Computed values

AuCuZnAl (P4mm) was studied in MS-PBEl, where its calculated E_g equals 0.00 eV.

Cd2OS (P3m1) (at 2 GPa) was studied in WC, where its calculated E_g equals 0.00 eV.

As measured, BiSeBr (Pnma) has an optical gap of 1.5 eV (light polarised E parallel to c). bismuth selenobromide (P21/m) was studied in HSE06+D3(BJ), where its calculated E_g equals 1.70 eV.

Within vdW-DF, Ir3MgTi2 (P4/mmm) is found to have a calculated E_g of 0.00 eV.

Within HSE06, LiBSiO4 (I-4) is found to have a calculated E_g of 8.59 eV.

Within HSE06, BiCuS4Ti (Imma) (on the lattice of CuBiHfS4) is found to have a calculated E_g of 0.70 eV.

Within r2SCAN, CoMgSb (F-43m) is found to have a calculated E_g of 0.00 eV.

In the lab, InAs0.5Sb0.5 (alloy, zinc blende, F-43m) shows a band gap of 0.11 eV (film, 5 K, magneto-infrared transmission). CuPt-ordered InAs0.5Sb0.5 was studied in r2SCAN, where its calculated E_g equals 0.00 eV.

In the lab, unstrained AlPO4 (phase not stated) shows an optical gap of 8.1 eV. aluminium phosphate (F-43m) (on the lattice of AlVO4) was studied in r²SCAN+D3(BJ)-ATM, where its calculated E_g equals 5.00 eV.

Within PBEsol, Pt2SiTi3 (P4/mmm) (on the lattice of Ti3Pt2Ga) is found to have a calculated E_g of 0.00 eV.

AlB2GaP4 (Pm) was studied in r2SCAN, where its calculated E_g equals 0.78 eV.

BCl2F (Cmcm) (at 6 GPa) was studied in RS-DDH, where its calculated E_g equals 8.03 eV.

Within r2SCAN, Sc2Se2Te (Immm) (+1% biaxial strain in the (100) plane) is found to have a calculated E_g of 1.01 eV.

Within HSE06, O3SbSc (R3m) (on the lattice of InSbO3) is found to have a calculated E_g of 4.77 eV.

Within LDA+SOC, CdCl2FrI (P4/mmm) is found to have a calculated E_g of 0.33 eV.

Cd2MgS3 (P3m1) was studied in CAM-B3LYP, where its calculated E_g equals 5.17 eV.